orthorhombic PdBa2O4 [Cmmm, No. 65] | WC | volume: 19.3 Å³/atom
InGaPSb [R3m], +1.2% uniaxial strain along [0001] | HSE06 | volume: 27.6 Å³/atom
fluorite-type LaH2, +2% equibiaxial strain in (110) | PET-OMat-S (machine-learned potential) | volume: 15.5 Å³/atom; vs measured: unstrained LaH2 (Fm-3m): volume 15.09 Å³/atom (diffraction)
rhombohedral AlGa2InP4 [R3m, No. 160] | GFN1-xTB (tight binding) | volume: 22.9 Å³/atom
tetragonal AlGa2P2Sb [I-4m2, No. 119] | TM | volume: 22.5 Å³/atom
ZrCu2Ga [Fm-3m], -2.25% uniaxial strain along [111] | optB88-vdW | volume: 14.9 Å³/atom
Pb5Se4Te [R3m] | LDA | volume: 30.6 Å³/atom
CoTiO3 [R-3] | r2SCAN+rVV10 | volume: 10.1 Å³/atom; vs measured: volume 10.31 Å³/atom (diffraction)
rhombohedral AgBa2As [R-3m, No. 166] | PBEsol | volume: 38.1 Å³/atom
rhombohedral CuLuO2 [R-3m, No. 166] | PBEsol | volume: 14.4 Å³/atom
Ti2Pt2S3Se5 [Pm], +1.5% uniaxial strain along [001] | rVV10 | volume: 21.7 Å³/atom
orthorhombic SiC [Cmmm, No. 65], at 4 GPa | LDA | volume: 13.7 Å³/atom; vs measured: SiC (27-layer polytype, R3m) at ambient pressure: volume 10.34 Å³/atom (diffraction)